Computed values

crystal; symmetry; system; theory; remark; top optical phonon [cm⁻¹]; experiment
ZrSnTe; P4/nmm; -; DFT (LDA); without LO-TO splitting; 219; -
orthorhombic calcium aluminum zirconium oxide CaAl2ZrO6; Imm2; -; MACE-MPA-0 (machine-learned potential); without LO-TO splitting; 744; -
CuPt-ordered InGaAs2; R3m; -; MACE-MPA-0 (machine-learned potential); without LO-TO splitting; 238; -
2H-CuInO2; P63/mmc; -2% isotropic strain within the (0001) plane; PET-OMAD-S (machine-learned potential); without LO-TO splitting; 708; unstrained CuInO2 (3-layer polytype, R-3m): highest zone-centre phonon = 678 cm⁻¹ (powder, Raman)
ε-FeSi; P213; -0.8% biaxial strain in the (001) plane; SevenNet-l3i5 (machine-learned potential); without LO-TO splitting; 391; unstrained FeSi (cubic B20, P213): highest zone-centre phonon = 454 cm⁻¹ (single crystal, 4 K, far-infrared reflectivity)
orthorhombic cadmium copper zinc oxide CdCu2ZnO4; Pmm2; -; MACE-MPA-0 (machine-learned potential); without LO-TO splitting; 459; -
rock-salt RbF; Fm-3m; -3% biaxial strain in the (110) plane, other dimensions held; RPBE+D3; without LO-TO splitting; 166; unstrained RbF (Fm-3m): highest zone-centre phonon = 156 cm⁻¹ (far-infrared reflection)
tetragonal BaSrRuPbO6; I-4; -; MACE-MPA-0 (machine-learned potential); without LO-TO splitting; 483; -
zincblende GaN; F-43m; -; DFT-r2SCAN; without LO-TO splitting; 551; highest zone-centre phonon = 552 cm⁻¹
1T-HfSe2; P-3m1; -1.5% isotropic strain within the (0001) plane; DFT (LDA); without LO-TO splitting; 227; -
cubic PtIn2 intermetallic; Fm-3m; P = 1 GPa; SevenNet-0 (machine-learned potential); without LO-TO splitting; 113; -
hexagonal molybdenum rhenium sulfide Mo3ReS8; P-6m2; -; GFN1-xTB (tight binding); "doubtful: it relaxed to a cell whose proportions differ from the given one's by over 8%; without LO-TO splitting"; 403; -
δ′-NbN; P63/mmc; -2% isotropic strain within the (10-10) plane; DFT-PBEsol; without LO-TO splitting; 699; -
Ti2ZrMoC4; P2/m; -; PET-MAD-S 1.6 (machine-learned potential); without LO-TO splitting; 727; -
orthorhombic PdCo7 intermetallic; Fmmm; -; PET-OMat-S (machine-learned potential); without LO-TO splitting; 261; -
trigonal HgZn3S3Se; P3m1; -; DFT-PBE; without LO-TO splitting; 315; -